Task: estimate the DFT (PBEsol) result for a (311)-oriented fluorite-type cobalt disilicide surface (d$_{slab}$ = 6.4 Å).
Answer: DOS near E$_F$ (about ±0.2 eV) 0.532 states/eV per atom

Task: estimate the LDA+U result for Sr$_2$ZrTiO$_6$ (Fm$\bar{3}$m, cubic) (remark: doubtful: the cell and its end members may not have kept one structure).
Answer: excess enthalpy over a mechanical mixture of Pm$\bar{3}$m SrTiO$_3$ and Pm$\bar{3}$m SrZrO$_3$ -3.194 meV atom⁻¹

Task: estimate the DFT-LDA result for the (001) surface of θ-CuGa2 (P4/mmm) (17.3 Å film).
Answer: calculated band gap E$_g$ 0.00 eV

Q: What does DFT (PBE) give for I substituting for Te in trigonal Te (P3221) (1 in 27)?
A: The substitution energy E$_{sub}$ is 0.21 eV.

Q: What does HSE06 hybrid DFT give for a (010)-oriented CdAs surface (Pbca, orthorhombic) (d$_{slab}$ = 7.8 Å)?
A: The calculated band gap E$_g$ is 1.29 eV.

Q: What does r2SCAN meta-GGA give for a (010) film of CrAs (about 7 Å thick)?
A: The DOS near E$_F$ (about ±0.2 eV) is 0.375 states/eV per atom, the electron spin polarization in an energy window around E$_F$ is 91.25 % and the largest atomic spin magnetic moment is 3.378 μB.

Q: What does PET-MAD-S 1.6 (machine-learned potential) give for a neutral In vacancy in rock-salt indium mononitride (Fm$\bar{3}$m, cubic) (in the indium-rich limit, using a cell of 32 atoms)?
A: The ΔE$_f$ is 4.69 eV.

Task: estimate the DFT (PBEsol) result for the (11-20) surface of Mg3ZnS4 (R-3m) (3.6 Å film).
Answer: surface energy σ 0.42 J m⁻²

Q: What does AM05 give for a (11$\bar{2}$0)-oriented KYS$_2$ surface (R$\bar{3}$m, rhombohedral) (d$_{slab}$ = 6.1 Å)?
A: The E$_{vac}$ − E$_{VBM}$ is 3.91 eV.

Experiment gives CdCl2 (R-3m) a band gap of 6.4 eV (single crystal, near-normal-incidence reflectance).
Task: estimate the HSE06@PBE result for CdCl2 (R-3m).
Answer: calculated E$_g$^dir 4.920 eV

Q: What does MACE-MPA-0 (machine-learned potential) give for InGaScAlO$_6$ (R3, rhombohedral)?
A: The bulk modulus B$_0$ is 167 GPa.

Q: What does DFT-LDA give for a (110)-oriented CoAgAl$_2$ surface (P4/mmm, tetragonal) (d$_{slab}$ = 8.1 Å)?
A: The DOS near E$_F$ (about ±0.2 eV) is 0.496 states/eV per atom.

Task: estimate the DFT-LDA result for Pb substituting for Al (next to 2 Ag and 10 Al) in AgAl6 (C2/m) (4.17% Pb).
Answer: DOS near E$_F$ (about ±0.4 eV) 0.373 states/eV per atom

Task: estimate the LAK result for a two-dimensional structure of InGaSSe.
Answer: calculated band gap E$_g$ 2.18 eV

Task: estimate the DFT (PBE) result for a (11$\bar{2}$0)-oriented InGaAlN$_3$ surface (P3m1, trigonal) (d$_{slab}$ = 8.2 Å).
Answer: electron affinity χ 4.38 eV

Task: estimate the SevenNet-0 (machine-learned potential) result for Cu substituting for Hf in monoclinic HfO2 (P21/c) (1 in 8).
Answer: substitution energy E$_{sub}$ 11.69 eV

Q: What does DFT-LDA give for MnCu$_2$ (P$\bar{3}$m1, trigonal)?
A: The atomic volume is 10.6 Å3/atom.

Q: What does PET-OMat-S (machine-learned potential) give for a neutral Zn vacancy in Zn$_4$SnSiO$_8$ (I$\bar{4}$, tetragonal) (28-atom supercell, elemental reference states)?
A: The ΔE$_f$ is 5.97 eV.

Q: What does revPBE+D3(BJ) give for MgCdIn$_4$O$_8$ (F$\bar{4}$3m, cubic)?
A: The average electron effective mass is 0.21 mₑ.

Task: estimate the rev-vdW-DF2 result for a substitutional P impurity at the O site (6-fold site) in Mg$_2$H$_2$O$_3$ (P$\bar{3}$m1, trigonal) (1/12 substitution) (remark: doubtful).
Answer: M$_{tot}$ per cell 0.001 μB and largest atomic spin magnetic moment 0.000 μB

Task: estimate the SevenNet-0 (machine-learned potential) result for a (10$\bar{1}$0)-oriented W$_2$Mo surface (P$\bar{3}$m1, trigonal) (d$_{slab}$ = 7.7 Å).
Answer: surface energy σ 4.42 J m⁻²

Task: estimate the DFT (PBE) result for the (11-20) surface of Pb3CdS4 (R-3m) (6.1 Å film).
Answer: surface energy σ 0.43 J m⁻²

Task: estimate the DFT-LDA result for a substitutional Mo impurity at the vanadium site in a sheet of vanadium(IV) fluoride (VF$_4$) (1/4 substitution).
Answer: lattice parameter a 4.575 Å, lattice parameter b 5.489 Å, geometric thickness (center to center of the outermost atoms) 3.015 Å, average distance from the impurity site to the 6 nearest atoms 1.898 Å and ΔA$_{atom}$/A$_{atom}$ 0.834 %

As measured, undoped BaTiO3 (tetragonal, P4mm) has a band gap of 3.3 eV.
Task: estimate the HSE06 hybrid DFT result for a substitutional In impurity at the Ti site in rhombohedral barium metatitanate (1/7 substitution).
Answer: calculated largest eigenvalue gap in the neighborhood of the Fermi level 3.724 eV, calculated occupied-unoccupied gap 0.000 eV and largest atomic spin magnetic moment 0.085 μB